## AlY6Li [P-6m2]
PBE results
remark: without LO-TO splitting
highest-frequency Γ mode without LO–TO splitting: 312 1/cm

## Al2CuTlO4 [P-6m2]
HSE06+D3(BJ)-ATM results
total magnetic moment per atom: 0.0 Bohr magnetons per atom

## ordered WSe1.5Te0.5 [Imm2], Imm2 chemical order, 29% hetero-pairs
optB88-vdW results
atomic volume: 23 Å3/atom

## Cs2TeBr3I3 [R3m]
PBEsol results
unit-cell edge length a: 8.032 Å
c: 19.37 Å
density ρ: 4.668 g/cm³
mean nearest-neighbour (NN) spacing: 3.065 Å

## ordered SnS0.2Se0.2Te0.6 [I4mm], biaxially strained by +2% in the (110) plane
PBE results
atomic volume: 32 Å3/atom

## Pd3Pt3Fe2 [P4mm]
EAM (force field) results
bulk modulus B: 231 GPa

## RuCa2O4 [Cmce]
LDA results
average DOS within approximately ±0.4 eV of the Fermi level: 0.460 states/eV per atom
DOS spin polarization near E_F: -6.03 %
maximum spin magnetic moment on a single atom: 0.587 μ_B
experiment: RuCa2O4 (Pbca): ordered moment = 1.3 μB (for Ru, by neutron diffraction, on a powder)

## MgZnSe2 [Cm], +1.2% uniaxial strain along [001]
PBEsol results
calculated smallest direct gap: 1.720 eV

## layered CoLiO2 [R-3m]
PBEsol results
frequency of the lowest Γ-point optical mode (negative values denote imaginary frequencies): 247.3 1/cm

## MoHfN2 [P-6m2]
PBE results
atomic volume: 13 Å3/atom

## Ga2NAs [R3m], using the Ga2NP cell parameters
PBE+D3(BJ) results
calculated electronic band gap: 0.0 eV

## TiSiO4 [C2]
r2SCAN results
remark: doubtful: it includes the strain energy of another functional's geometry
formation energy per atom: -3.1 eV/atom

## SrCaTi2O6 [I-42m], +1.6% biaxial strain in the (001) plane, other dimensions held
PBEsol results
mean nearest-neighbour (NN) spacing: 2.077 Å
min. O–1NN distance: 1.953 Å
largest O–ligand distance in the first coordination shell: 1.975 Å

## Mo2TaC3 [P-6m2], +1.6% strain along [0001], no Poisson relaxation
PET-OMat-S (machine-learned potential) results
E_strained − E_unstrained: 6.042 meV atom⁻¹
σ (uniaxial, tension positive): 10.98 GPa

## TiTaC [R3m]
r2SCAN results
formation energy per atom: -0.7 eV/atom

## Ge3Si [P-4m2], -0.75% uniaxial strain along [100]
PET-OMat-S (machine-learned potential) results
atomic volume: 23 Å3/atom

## ordered Hf0.25Ti0.75O2 [P2], +3% biaxial strain parallel to (001), zero out-of-plane strain
GFN1-xTB (tight binding) results
remark: doubtful
average electron effective mass: 4.22 m0

## ZnPbO2 [P4mm]
rVV10 results
calculated electronic band gap: 1.5 eV

## ordered MoS0.5Se1.5 [P-3m1], P-3m1 chemical order, 5% hetero-pairs
r2SCAN+D3(BJ)-ATM results
atomic volume: 20 Å3/atom

## GeSb4Se4 [P-3m1]
LDA results
frequency of the lowest Γ-point optical mode (negative values denote imaginary frequencies): 28.21 1/cm

## HfTa2NbC4 [P2/m], +3% shear strain between [010] and [001]
r2SCAN results
mean nearest-neighbour (NN) spacing: 2.227 Å

## MgCuO2 [P3m1]
PBEsol results
atomic volume: 11 Å3/atom

## Fe2CoNi [P4/mmm]
PBE results
atomic volume: 12 Å3/atom

## ScAl3N4 [P3m1]
HSE06 results
calculated electronic band gap: 4.3 eV

## FeB-type TiSi [Pnma], -2.4% biaxial strain in the (100) plane
PBE results
atomic volume: 15 Å3/atom

## MnCr2P3 [P-3m1], using the Cr2MnAs3 cell parameters
PBEsol results
remark: doubtful
total magnetic moment per atom: 1.2 Bohr magnetons per atom

## NbHf [Cm]
optB86b-vdW results
average DOS within approximately ±0.2 eV of the Fermi level: 1.439 states/eV per atom

## ordered Ba0.5Sr0.5ZrO3 [Pmm2]
LDA results
remark: doubtful
hole effective mass m_h* harmonically averaged over directions: 1.581 m0

## SnMgO2 [P4/nmm]
rVV10 results
hole effective mass m_h* harmonically averaged over directions: 0.909 m0

## Al2NiRu [P4/mmm], biaxially strained by +3% in the (001) plane
PBE results
frequency of the lowest Γ-point optical mode (negative values denote imaginary frequencies): 150.9 1/cm

## AlGaO3 [R-3]
HSE06@PBE results
calculated electronic band gap: 5.9 eV
experiment: AlGaO3 (alloy, R-3c): band gap = 6.45 eV (film, XPS energy-loss onset)

## MoTiN2 [P-6], -1% axial strain in the [11-20] direction
PBE results
atomic volume: 11 Å3/atom